GeIBr (P3m1), 1 + 1 superlattice
functional: r2SCAN+rVV10
atomic volume: 32.2 A^3/atom

tetragonal MoCoRhAl₃ (P4/mmm), periodic 1/1 multilayer
functional: PBEsol
atomic volume: 13.1 A^3/atom

tetragonal IrCo₂Ni₂ (P4/n), periodic 2/2 multilayer
functional: PBEsol
atomic volume: 11.1 A^3/atom

rhombohedral TiSeS (R3̄m), periodic 4/4 multilayer
functional: r2SCAN+rVV10
atomic volume: 20.9 A^3/atom

MoPt2 (Immm)
functional: EAM (force field)
atomic volume: 15.4 A^3/atom
experiment: volume 14.77 Å³/atom (diffraction)

orthorhombic TaAl₂ (Pnma)
functional: PBEsol
atomic volume: 16.0 A^3/atom

ZrTiNi4 (Cmmm)
functional: r²SCAN
atomic volume: 13.2 A^3/atom

rhombohedral Li₂ReS₃ (R3̄c)
functional: r²SCAN
atomic volume: 14.7 A^3/atom